First-principles data

[DFT (PBEsol)] rhombohedral ordered Ga0.25Al0.75As0.25Sb0.75 (R3m), +3% axial strain along [1-100] at fixed cross-section (remark: without LO-TO splitting): maximum zone-center phonon frequency (no LO-TO splitting) = 341 cm⁻¹
[PET-OMAD-S (machine-learned potential)] Al3Ga (Pm-3m) (remark: without LO-TO splitting): maximum zone-center phonon frequency (no LO-TO splitting) = 280 cm⁻¹
[SG4] cubic InRh2Sc (Fm-3m) (remark: without LO-TO splitting): maximum zone-center phonon frequency (no LO-TO splitting) = 238 cm⁻¹
[DFT (r2SCAN)] rhombohedral AlInNSb (R3m) (remark: without LO-TO splitting): maximum zone-center phonon frequency (no LO-TO splitting) = 586 cm⁻¹
[DFT (LDA)] solid hydrogen peroxide (HO), biaxially strained by +2.4% in the (110) plane (remark: without LO-TO splitting): maximum zone-center phonon frequency (no LO-TO splitting) = 2547 cm⁻¹
[DFT (r2SCAN)] B20 NiSi (P213), +2.4% uniaxial strain along [001], other dimensions held (remark: without LO-TO splitting): maximum zone-center phonon frequency (no LO-TO splitting) = 373 cm⁻¹ [measured: NiSi (Pnma): highest zone-centre phonon 398 cm⁻¹ (film, Raman scattering at room temperature)]
[DFT (r2SCAN)] rhombohedral InSc3Cd2O8 (R-3m), -3.6% biaxial strain in (0001), no Poisson relaxation (remark: without LO-TO splitting): maximum zone-center phonon frequency (no LO-TO splitting) = 692 cm⁻¹
[DFT (PBEsol)] rhombohedral Zn2PdBa (R-3m), biaxially strained by +3.6% in the (0001) plane (remark: without LO-TO splitting): maximum zone-center phonon frequency (no LO-TO splitting) = 144 cm⁻¹
[MACE-MPA-0 (machine-learned potential)] columbite-type SnO2 (remark: without LO-TO splitting): maximum zone-center phonon frequency (no LO-TO splitting) = 680 cm⁻¹ [measured: SnO2 (rutile, P42/mnm): highest zone-centre phonon 776 cm⁻¹ (B2g Raman)]
[DFT (r2SCAN)] rhombohedral ordered Sr0.5Ca0.5O (R-3m), biaxially strained by -3% in the (11-20) plane (remark: without LO-TO splitting): maximum zone-center phonon frequency (no LO-TO splitting) = 479 cm⁻¹
[DFT (PBEsol)] WPd2 (Immm) (remark: without LO-TO splitting): maximum zone-center phonon frequency (no LO-TO splitting) = 228 cm⁻¹
[PET-OMat-S (machine-learned potential)] cubic GaNiNb6 (Pm-3) (remark: without LO-TO splitting): maximum zone-center phonon frequency (no LO-TO splitting) = 264 cm⁻¹
[r²SCAN+D3(BJ)] monoclinic ordered HfS1.5Se0.5 (Pm), biaxially strained by -2.25% in the (100) plane (remark: without LO-TO splitting): maximum zone-center phonon frequency (no LO-TO splitting) = 337 cm⁻¹
[hybrid DFT (HSE06)] rhombohedral PtPdH6 (R-3), +1.6% biaxial strain in (10-10), no Poisson relaxation (remark: without LO-TO splitting): maximum zone-center phonon frequency (no LO-TO splitting) = 2129 cm⁻¹
[DFT (PBEsol)] tetragonal Mn2Sr2OS2F2 (I4/mmm) (remark: without LO-TO splitting): maximum zone-center phonon frequency (no LO-TO splitting) = 459 cm⁻¹
[DFT (PBEsol)] Cu3Au-type Ir3Ta, 2 GPa (remark: without LO-TO splitting): maximum zone-center phonon frequency (no LO-TO splitting) = 181 cm⁻¹
[DFT (r2SCAN)] corundum-type Mn2O3 (remark: without LO-TO splitting): maximum zone-center phonon frequency (no LO-TO splitting) = 545 cm⁻¹
[SG4] cubic InTi3N (Pm-3m), uniaxial strain ∥ [001]: +3% (remark: without LO-TO splitting): maximum zone-center phonon frequency (no LO-TO splitting) = 624 cm⁻¹
[DFT (PBEsol)] SrMg4 (I4/m) (remark: without LO-TO splitting): maximum zone-center phonon frequency (no LO-TO splitting) = 278 cm⁻¹
[DFT (r2SCAN)] tetragonal AgLaOSe (P4/nmm) (remark: without LO-TO splitting): maximum zone-center phonon frequency (no LO-TO splitting) = 436 cm⁻¹
[PET-OMAD-S (machine-learned potential)] rhombohedral ZrSnBr6 (R-3) (remark: without LO-TO splitting): maximum zone-center phonon frequency (no LO-TO splitting) = 195 cm⁻¹
[BEEF-vdW] tetragonal BaK2S2 (I4/mmm) (remark: without LO-TO splitting): maximum zone-center phonon frequency (no LO-TO splitting) = 231 cm⁻¹
[MACE-MPA-0 (machine-learned potential)] cubic ZrMg6O8 (Fm-3m) (remark: without LO-TO splitting): maximum zone-center phonon frequency (no LO-TO splitting) = 652 cm⁻¹
[MACE-MPA-0 (machine-learned potential)] tetragonal PdHf (P4/nmm) (remark: without LO-TO splitting): maximum zone-center phonon frequency (no LO-TO splitting) = 149 cm⁻¹
[SOGGA] Pt2AgAu (P2/m), +2% biaxial strain in the (001) plane (remark: without LO-TO splitting): maximum zone-center phonon frequency (no LO-TO splitting) = 199 cm⁻¹
[DFT (r2SCAN)] γ-CsPbI3 (Pnma), +1% biaxial strain in the (001) plane, other dimensions held (remark: without LO-TO splitting): maximum zone-center phonon frequency (no LO-TO splitting) = 114 cm⁻¹
[DFT (LDA)] trigonal Ag2TeI6 (P-31m) (remark: without LO-TO splitting): maximum zone-center phonon frequency (no LO-TO splitting) = 149 cm⁻¹
[DFT (PBEsol)] orthorhombic Au4Pd6EuLa (Immm) (remark: without LO-TO splitting): maximum zone-center phonon frequency (no LO-TO splitting) = 248 cm⁻¹
[SevenNet-0 (machine-learned potential)] trigonal CrNaCsCl6 (P312) (remark: without LO-TO splitting): maximum zone-center phonon frequency (no LO-TO splitting) = 310 cm⁻¹
[HSE12s] TiPdNiGa (F-43m) (remark: without LO-TO splitting): maximum zone-center phonon frequency (no LO-TO splitting) = 235 cm⁻¹
[DFT (r2SCAN)] 2H-CuYO2 (P63/mmc), biaxially strained by -1.6% in the (10-10) plane (remark: without LO-TO splitting): maximum zone-center phonon frequency (no LO-TO splitting) = 769 cm⁻¹
[PET-OMat-S (machine-learned potential)] monoclinic AlZnFe3Ca (P2/m) (remark: without LO-TO splitting): maximum zone-center phonon frequency (no LO-TO splitting) = 350 cm⁻¹